Calculated properties

the Rh-Sn compound Rh2Sn3 (space group P-3m1, no. 164) was studied in r²SCAN, where its signed spin polarisation of the current (majority +, minority −) equals 0.0 %, its smallest principal value of the plasma frequency tensor equals 3.35 eV, its highest Drude plasma frequency along any direction equals 4.44 eV, its ρλ equals 17.8 10⁻¹⁶ Ω m², its minimum ρλ over the transport axes equals 15.7 10⁻¹⁶ Ω m² and its worst-axis ρλ product equals 24.2 10⁻¹⁶ Ω m².

Within HSE, the lutetium niobium oxide Lu4Nb2O11 (space group R32, no. 155) is found to have a computed min. direct gap of 5.65 eV.

Within linear response in r²SCAN, the Lu-Y-Au compound LuYAu2 (space group Fm-3m, no. 225) is found to have an e-ph coupling parameter λ from the r²SCAN meta-GGA of 0.55.

Within HSE, As1 Au1 Te1 (space group Pca2_1, no. 29) is found to have a computed min. direct gap of 0.92 eV.

the Rb-Na-Bi compound RbNa2Bi (space group P6_3/mmc, no. 194) was studied in r²SCAN+rVV10, where its computed band gap equals 0.0 eV.

B2 RhZn was studied in r²SCAN, where its ρph(300 K) along the best-conducting direction (r2SCAN) equals 4.70 uOhm cm, its ρ_max/ρ_min over crystal directions in r2SCAN equals 1, its electron-phonon resistivity at 77 K in the Ziman approximation equals 0.84 uOhm cm, its temperature coefficient of resistivity (TCR) due to electron-phonon scattering at 300 K, calculated with r2SCAN equals 0.35 % per K, its Drude relaxation time at 300 K (r2SCAN) equals 19.6 fs and its plasma energy ħω_p (r2SCAN) equals 7.30 eV.

the lithium telluride LiTe2 (space group I4/mmm, no. 139) was studied in r²SCAN+rVV10, where its magnetization M equals 0.0 μB per atom.

Within r²SCAN, Cs2PbClF3 (space group I4mm) is found to have an electronic dielectric constant of 2.63.

tetradymite-type Bi2Te2Se was studied in r²SCAN+D3, where its magnetization M equals 0.0 μB per atom.

Within r²SCAN+rVV10, CoCuAl6Te2 (space group P4mm) is found to have a volume of 20 Å³ per atom.

the thallium aluminum tungsten oxide TlAlW2O8 (space group P-3m1, no. 164) was studied in r²SCAN, where its frequency of the highest optical mode at q = 0 neglecting LO–TO splitting equals 1046 cm⁻¹, its dominant Raman peak position (120–400 cm⁻¹ window) equals 380 cm⁻¹, its absolute Raman efficiency of the dominant line in the 120–400 cm⁻¹ window equals 142.7 10⁻⁹ per cm and steradian, its total Raman dS/dΩ (non-LO modes, 120–400 cm⁻¹) equals 248.1 10⁻⁹ per cm and steradian and its integrated intensity of the strongest Raman peak between 120 and 400 cm⁻¹ relative to the whole spectrum equals 33 %.

Within r²SCAN, the lithium manganese copper arsenide LiMn2CuAs2 (space group Ibam, no. 72) is found to have an electron effective mass for density of states calculations of 1.89 m0, an effective electron mass mn* in the direction of lowest mass of 0.80 m0, a heaviest principal electron mass of 1.99 m0, an energy separation to the next conduction band at the CBM of 0.02 eV, a hole DOS mass of 2.05 m0 and a hole effective mass in the lightest direction of 0.72 m0.

the Er-Y-Al compound Er4YAl15 (space group R-3m, no. 166) was studied in r²SCAN, where its volume equals 19 Å³ per atom.

the zinc niobium nitride Zn3NbN4 (space group P-43m, no. 215) was studied in PBEsol, Reuss's bound at 300 K, where its BR (300 K, PBEsol) equals 149.1 GPa.

Ag2PdO2 (space group Immm) was studied in r²SCAN, where its volume equals 14 Å³ per atom. Experiment gives it a volume of 13.56 Å³/atom (diffraction).

Co1 Li1 S1 Se1 (space group P3m1, no. 156) was studied in HSE, where its computed band gap equals 1.5 eV.